HfTaCSn in Pmm2 by DFT (PBE) → volume 20 A^3/atom
ScBiFe<sub>2</sub>O<sub>6</sub> in #146, ferromagnetically ordered by DFT (LDA) → ΔE<sub>f</sub> -2.0 eV per atom
NbMo<sub>3</sub>C<sub>2</sub>N<sub>2</sub> in #156 by DFT (r2SCAN) → mean density of states in a window of roughly ±0.2 eV centred on E<sub>F</sub> 0.272 states/eV per atom
TiCuAl in #107 by DFT (PBEsol) → ρ 5.435 g/cc, average nearest-neighbor distance ⟨d<sub>NN</sub>⟩ 2.588 Å, unit cell dimension a 2.831 Å, unit-cell edge length c 10.55 Å, ⟨d<sub>NN</sub>⟩ (Ti site, 14-fold coordination) 2.858 Å
Cs<sub>2</sub>PNO<sub>6</sub> in #6, -2% biaxial strain parallel to (100) by PET-MAD-S 1.6 (machine-learned potential) (remark: doubtful: it relaxed to a cell whose proportions differ from the given one's by over 8%) → total energy per atom referenced to zero strain 0.546 meV/atom, ⟨σ<sub>∥</sub>⟩ (tension positive) -0.207 GPa
dhcp Al in P63/mmc by DFT (LDA) (remark: doubtful) → Fermi-surface average of v<sub>F</sub> 12.89 10⁵ m/s
Y2HfGeO7 in Cm, +0.8% uniaxial strain along [010] by DFT (PBEsol) → total energy per atom referenced to zero strain 0.125 meV/atom, σ<sub>uniaxial</sub> (tensile > 0) 0.461 GPa
ZrPtSe<sub>4</sub> in #164 by PBE+D3(BJ) → volume 22 A^3/atom
ordered W<sub>0.5</sub>Mo<sub>0.5</sub>O<sub>3</sub> in #129 by SCAN (remark: doubtful: it includes the strain energy of another functional's geometry) → ΔE<sub>f</sub> -2.2 eV per atom
BaPbHf<sub>2</sub>O<sub>6</sub> in #123, -2.4% biaxial strain parallel to (001) by DFT (PBE) → electron effective mass m* 0.62 m0
GaAl<sub>4</sub>As<sub>4</sub>P in #160 by DFT (PBEsol) → electron effective mass m* 0.14 m0
copper silver sulfide in #63, external pressure of 15 GPa by PET-OMat-S (machine-learned potential) → volume 14 A^3/atom [measured: AgCuS (Cmcm) at ambient pressure: volume 18.00 Å³/atom (diffraction)]
CuO, sheet, on the lattice of SnO by WC → mean density of states in a window of roughly ±0.4 eV centred on E<sub>F</sub> 0.468 states/eV per atom
Na<sub>6</sub>SbBi in #187, -0.5% axial strain in the [1-100] direction by PET-MAD-S 1.6 (machine-learned potential) (remark: without LO-TO splitting) → highest-frequency Γ mode without LO–TO splitting 198 cm-1
Bi2WO6 in Cmce by DFT (PBEsol) → calculated band gap E<sub>g</sub> 0.6 eV
manganese disulphide in #205 by hybrid DFT (HSE06) → calculated band gap E<sub>g</sub> 1.2 eV
HfVN<sub>2</sub> in #47, -2.25% biaxial strain parallel to (001) by DFT (PBE) → net magnetic moment μ 0.0 μB per atom
Ga<sub>2</sub>AlP<sub>3</sub> in #146 by DFT (PBEsol) → calculated minimum vertical band gap 1.424 eV
CuAu-ordered InGaP2 in P-4m2, +0.75% uniaxial strain along [110] by HSE06@PBE → calculated band gap E<sub>g</sub> 1.7 eV [measured: unstrained Ga0.5In0.5P (alloy, F-43m): band gap 1.9 eV (298 K, direct, random alloy (disordered Ga/In))]
TaSi<sub>5</sub>C<sub>6</sub> in #156 by GFN1-xTB (tight binding) → elastic stiffness coefficient c<sub>33</sub> 389.9 GPa, elastic stiffness coefficient c<sub>44</sub> 74.58 GPa, polycrystalline Poisson's ratio ν (Hill average) 0.271, longitudinal sound velocity v<sub>l</sub> (polycrystalline) 8.336 km/s, aggregate shear-wave velocity V<sub>S</sub> 4.673 km/s, elastic Debye temperature θ<sub>D</sub> 681.8 K
TaVMo2O11 in R3m by PBE+D3(BJ) → ρ 4.471 g/cc, average nearest-neighbor distance ⟨d<sub>NN</sub>⟩ 1.776 Å, unit cell dimension a 5.553 Å, unit-cell edge length c 25.02 Å, ⟨d<sub>NN</sub>⟩ (V site, 6-fold coordination) 1.880 Å
L10 MnGa in P4/mmm, at 6 GPa by DFT (r2SCAN) → calculated band gap E<sub>g</sub> 0.0 eV
YScSi2O7 in C2 by MACE-MPA-0 (machine-learned potential) → lowest zone-center optical phonon frequency (negative if imaginary) 126.7 cm-1
MgHgBi in #216 by PBEsol+SOC → mean density of states in a window of roughly ±0.2 eV centred on E<sub>F</sub> 0.701 states/eV per atom
Zr<sub>2</sub>NiP in #11, +2.4% biaxial strain parallel to (001) by DFT (PBE) → unit cell dimension a 5.389 Å, cell length b 3.735 Å, unit-cell edge length c 7.367 Å, ρ 6.545 g/cc, average nearest-neighbor distance ⟨d<sub>NN</sub>⟩ 2.525 Å, shortest Zr–neighbor distance in the first coordination shell 2.677 Å [measured: Zr2NiP (P21/m): a = 5.264, b = 3.676, c = 7.293 Å (experimental cell quoted from ICSD 84826, on the paper's own axes)]
NbPt<sub>3</sub>S<sub>4</sub>Se<sub>4</sub> in #10 by DFT (PBE) → mean density of states in a window of roughly ±0.4 eV centred on E<sub>F</sub> 0.328 states/eV per atom
Mn<sub>2</sub>OS in #166 by SCAN → calculated minimum vertical band gap 1.752 eV
CdSnO<sub>2</sub> in #99 by PBE+D3(BJ) → calculated band gap E<sub>g</sub> 0.5 eV
MgInAlO<sub>4</sub> in #74, -1% axial strain in the [001] direction by DFT (PBEsol) → unit cell dimension a 5.946 Å, cell length b 6.155 Å, unit-cell edge length c 8.529 Å, ρ 4.896 g/cc, average nearest-neighbor distance ⟨d<sub>NN</sub>⟩ 1.974 Å, shortest Al–neighbor distance in the first coordination shell 1.909 Å
diamond cubic elemental tin by rVV10 → polycrystalline Poisson's ratio ν (Hill average) 0.278, empirically estimated Vickers hardness 2.777 GPa, longitudinal sound velocity v<sub>l</sub> (polycrystalline) 3.370 km/s, aggregate shear-wave velocity V<sub>S</sub> 1.868 km/s, elastic Debye temperature θ<sub>D</sub> 185.3 K [measured: Debye temperature 210 K (gray, calorimetric, low-temperature limit); Sn (I41/amd): Poisson's ratio 0.34 (polycrystal, rolled), longitudinal speed of sound 3380 m/s (293 K), transverse speed of sound 1.7 km/s (approximate); Sn (body-centred tetragonal, I41/amd): Knoop hardness 7 kgf/mm²]
YScAlN<sub>3</sub> in #156 by DFT (PBE) → hole conductivity effective mass (directional harmonic mean) 0.431 m0
Mo<sub>9</sub>PtCoCu in #99 by DFT (PBE) → mean density of states in a window of roughly ±0.4 eV centred on E<sub>F</sub> 0.848 states/eV per atom, spin polarization near the Fermi level -3.58 %, maximum local spin moment 0.493 μB